Task: estimate the DFT (PBEsol) result for Ti2VC2N [I4mm].
Answer: V/N 9 Å³/atom

Q: What does Tersoff (force field) give for 8H-silicon carbide [P6_3mc, #186] (initial structure: P63mc, variant 2)?
A: The V/N is 10 Å³/atom.
In the lab, it shows a volume of 10.34 Å³/atom (8-layer polytype, diffraction).

Q: What does DFT (PBEsol) give for D022 Pt3V?
A: The V/N is 14 Å³/atom.
Measurements on it find a volume of 14.36 Å³/atom (diffraction).

Task: estimate the PW91 result for hcp Li [P63/mmc].
Answer: V/N 20 Å³/atom
When it is measured, the volume is 21.34 Å³/atom (78 K, diffraction).

Task: estimate the SevenNet-0 (machine-learned potential) result for tetragonal InBN2 [P-4m2, #115] (ε_biax = +0.5% in the (110) plane).
Answer: V/N 10 Å³/atom

Task: estimate the DFT (PBE) result for tetragonal AlBP2 [P-4m2, #115].
Answer: V/N 16 Å³/atom

Task: estimate the DFT (PBE) result for InBr [Cmcm].
Answer: V/N 33 Å³/atom
Measurements on InBr (Cmcm) find a volume of 32.67 Å³/atom (diffraction).

Q: What does DFT (PBE) give for L12 Pd3Au?
A: The V/N is 16 Å³/atom.

Q: What does DFT (PBE) give for D022 titanium trialuminide?
A: The V/N is 16 Å³/atom.

Task: estimate the GFN1-xTB (tight binding) result for face-centered cubic platinum.
Answer: V/N 17 Å³/atom
Experiment gives it a volume of 15.09 Å³/atom (diffraction).

Q: What does DFT (PBE) give for face-centered cubic lead (at 4 gigapascals)?
A: The V/N is 29 Å³/atom.
In experiments on Pb (Fm-3m) at ambient pressure, the volume is 30.32 Å³/atom (diffraction).

Q: What does DFT (r2SCAN) give for gamma-titanium aluminide [P4/mmm, #123] (ε_biax = +1.5% in the (001) plane)?
A: The V/N is 16 Å³/atom.

Q: What does DFT (PBE) give for tetragonal ZnCa2N2 [I4/mmm, #139]?
A: The V/N is 16 Å³/atom.
Experiment gives ZnCa2N2 (I4/mmm) a volume of 16.26 Å³/atom (diffraction).

Q: What does DFT (PBE) give for Tl2SiF6 [Fm-3m]?
A: The V/N is 18 Å³/atom.

Task: estimate the PET-MAD-S 1.6 (machine-learned potential) result for wurtzite indium nitride [P6_3mc, #186] (at 3 gigapascals).
Answer: V/N 15 Å³/atom
When InN (P63mc) at ambient pressure is measured, the volume is 15.39 Å³/atom (diffraction).

Q: What does DFT (LDA) give for B2 InY?
A: The V/N is 24 Å³/atom.
In experiments on it, the volume is 27.65 Å³/atom (diffraction).